Calculated properties

optB88-vdW run on HfNbSi2C4 in P3m1, +1.5% uniaxial deformation along [0001], cell otherwise fixed finished: calculated energy band gap = 0.0 eV
GGA-PBE run on CdZn2As2 in P-42m finished: calculated energy band gap = 0.0 eV
GGA-PBE run on MgHg3Sn2Se8 in C2 finished: calculated energy band gap = 0.4 eV
GGA-PBEsol run on MnOTe in Imm2, +1% biaxial strain parallel to (001) finished: calculated energy band gap = 0.0 eV
HSEsol run on wurtzite MgSe finished: calculated energy band gap = 3.5 eV; vs experiment: MgSe (zinc blende, F-43m): band gap = 4.05 eV (300 K)
HSE run on TlAlCl4 in I4/mcm finished: calculated energy band gap = 4.8 eV
HSE06@PBE run on GeSi3O8 in Fmm2 finished: calculated energy band gap = 6.6 eV
GGA-PBEsol run on 2H-CuInO2 in P63/mmc finished: calculated energy band gap = 0.3 eV
GW (G₀W₀@PBEsol) run on ZrHfO4 in P-4m2, -1% biaxial strain in the (001) plane finished: calculated energy band gap = 6.0 eV
GGA-PBE run on YAlSi2O7 in C2/m finished: calculated energy band gap = 4.5 eV
GFN1-xTB (tight binding) run on NbSSe in P-3m1, P-3m1 chemical order, 15% hetero-pairs finished: calculated energy band gap = 0.0 eV
GW (G₀W₀@PBE) run on NaAuBr2 in R-3m, at 2 gigapascals finished: calculated energy band gap = 2.1 eV
r²SCAN run on sinoite (Si2N2O) finished: calculated energy band gap = 5.6 eV
DFT-LDA run on MgZnO2 in R3m, at 4 gigapascals finished: calculated energy band gap = 1.6 eV; vs experiment: MgZnO2 (alloy, P63mc): band gap = 4.5 eV (film)
HSEsol run on c-BN, -1.6% biaxial strain parallel to (001) finished: calculated energy band gap = 5.5 eV; vs experiment: unstrained BN (cubic, F-43m): band gap = 6.5 eV (300 K)
rev-vdW-DF2 run on PHF2 in P212121, +1% biaxial strain parallel to (001) finished: calculated energy band gap = 3.4 eV
HSE run on LaCuOSe in P4/nmm finished: calculated energy band gap = 2.8 eV; vs experiment: band gap = 2.8 eV (powder, diffuse reflectance absorption edge)
r²SCAN run on SnGe2O6 in C2 finished: calculated energy band gap = 3.2 eV
r²SCAN run on spinel Co2AlO4 finished: calculated energy band gap = 0.0 eV
GGA-PBEsol run on FeOsBi2I2 in P2/m, +3% biaxial (100) strain at constant perpendicular cell length finished: calculated energy band gap = 0.0 eV
AM05 run on Ag3Cu3Bi2 in Pmm2 finished: calculated energy band gap = 0.0 eV
GGA-PBEsol run on vacancy-ordered double perovskite Rb2SnCl6 in Fm-3m, +3% uniaxial deformation along [110], cell otherwise fixed finished: calculated energy band gap = 2.5 eV; vs experiment: unstrained Rb2SnCl6 (Fm-3m): optical gap = 4.42 eV (powder, diffuse reflectance)
r2SCANh run on KRbInAgCl6 in F-43m finished: calculated energy band gap = 2.3 eV
HSEsol run on 3R-WS2 in R3m finished: calculated energy band gap = 1.5 eV; vs experiment: optical gap = 2.07 eV (3R)